Formula, Symmetry, Case, Functional, Mean atomic volume [Å³ per atom], measured
Zr2NbV2Re, C2/m, -, DFT-PBEsol, 17, -
Mg4TiSnO8, P2/m, -, DFT (r2SCAN), 11, -
cubic rubidium lead tribromide, Pm-3m, at 6 GPa, DFT-PBE, 35, -
ScMn2O5, Cmcm, -, PBE+U, 12, -
omega-phase titanium, -, -, DFT (LDA), 16, Ti (P63/mmc): volume = 17.64 Å³/atom (diffraction)
InLiSe, C2/m, at 4 GPa, DFT-PBE, 24, -
PbBaZr2O6, P4/mmm, -, PET-MAD-S 1.6 (machine-learned potential), 15, -
AgCu2Sb, F-43m, at 4 GPa, SCAN, 16, -
MgZn5O6, Cm, +0.8% biaxial strain in the (001) plane, rigid-ion Morse (force field), 12, -
Bi2Al4O9, Pbam, -, DFT-PBE, 12, volume = 11.87 Å³/atom (diffraction)
InAl2N3, Cc, +1.5% biaxial strain in the (010) plane, PET-MAD-S 1.6 (machine-learned potential), 12, -
TeSe, P4/mmm, -, DFT-PBEsol, 27, -
MgAg2, Immm, -0.75% uniaxial strain along [001], PET-MAD-S 1.6 (machine-learned potential), 18, -
LuCrGe2, Cmcm, -, DFT-PBEsol, 18, -
Sc3In2N5, Immm, -, DFT (LDA), 11, -
Mg2Zn3O5, R3m, -1% uniaxial strain along [0001], rigid-ion Morse (force field), 12, -
BiNbO4, Cmmm, at 12 GPa, PBEsol+SOC, 13, BiNbO4 (P-1) at ambient pressure: volume = 13.55 Å³/atom (diffraction)
Ni3Fe, C2/m, -, revPBE, 11, Ni3Fe (Pm-3m): volume = 11.14 Å³/atom (diffraction)
AlBSb2, Amm2, -, rVV10, 25, -
WZ aluminium arsenide, -, -, DFT-PBEsol, 23, AlAs (F-43m): volume = 22.67 Å³/atom (diffraction)
TiMoAgCu2, I4mm, -, LAK, 15, -
MgNi2Sn, Fm-3m, -, DFT-PBEsol, 14, volume = 14.17 Å³/atom (diffraction)
Y4N3F3, P2/m, -, DFT-PBE, 15, -
LiVF4, I41md, +3.6% biaxial strain in the (100) plane, DFT-PBEsol, 11, -